Simulation summary

crystal	space group	case	theory	remark	result	experiment
alpha-CdSO4	-	+3% biaxial strain in the (001) plane	GGA-PBE	-	lattice parameter a 6.767 angstrom; length of lattice vector b 5.017 angstrom; lattice parameter c 4.775 angstrom; density 4.270 g/cm³; mean nearest-neighbor separation 1.632 angstrom; smallest first-neighbour distance of oxygen 1.488 angstrom	CdSO4 (Pmn21): a = 6.558, b = 4.698, c = 4.719 Å (diffraction, on the paper's own axes); unstrained CdSO4 (rhombic, Pmn21): density = 4.69 g/cm³
Pt2Mo-type VNi$_2$	-	-0.5% biaxial strain in the (100) plane	PET-OMAD-S (machine-learned potential)	-	volume 10.9 Å^3/atom	unstrained VNi2 (Immm): volume = 11.57 Å³/atom (diffraction)
CaC2-type BaO$_2$	-	-	r²SCAN	-	lattice parameter a 3.810 angstrom; lattice parameter c 6.858 angstrom; density 5.648 g/cm³; mean nearest-neighbor separation 1.883 angstrom; shortest distance between barium and a neighbouring atom 2.689 angstrom	a = 3.806, c = 6.841 Å (C11), density = 5.43 g/cm³ (tetragonal)
double perovskite Ba$_2$ScNbO$_6$	-	+1.6% biaxial strain in the (001) plane	PET-OMat-S+D3(BJ) (machine-learned potential)	-	volume 14.5 Å^3/atom	-
In$_4$BP$_4$As	Imm2	-	LDA	-	formation energy per atom 0.00 eV atom⁻¹	-
Sc$_2$InAl$_2$N$_5$	R$\bar{3}$m	-	PET-MAD-S 1.6 (machine-learned potential)	-	formation energy per atom -1.39 eV atom⁻¹	-
Ge$_3$C	P$\bar{4}$m2	-	r²SCAN	without LO-TO splitting	highest-frequency Γ mode without LO–TO splitting 571 cm-1	-
Ca$_3$ZnO$_4$	R$\bar{3}$m	-	LDA (VWN)	doubtful: it includes the strain energy of another functional's geometry	energy relative to the Imm2 phase -103.2 meV per atom	-
21R-SiC	-	+1% uniaxial strain along [0001]	GGA-PBEsol	-	E$_{strain}$ 1.682 meV per atom; axial stress under uniaxial loading (tensile positive) 5.255 GPa	-
Mg$_6$N$_2$PSb	P4/mmm	-	PBE+D3(BJ)	-	directional harmonic mean hole mass ⟨1/m$_h$*⟩⁻¹ 0.232 m₀	-
Ba2SeS	P4/mmm	+3.6% biaxial strain in the (001) plane, other dimensions held	GGA-PBEsol	-	E$_{strain}$ 25.72 meV per atom; average in-plane stress (tensile positive) 3.199 GPa	-
KLaHfO$_4$	P4/nmm	-	r²SCAN	-	softest optical mode frequency at q = 0 (negative if unstable) 45.17 cm-1	-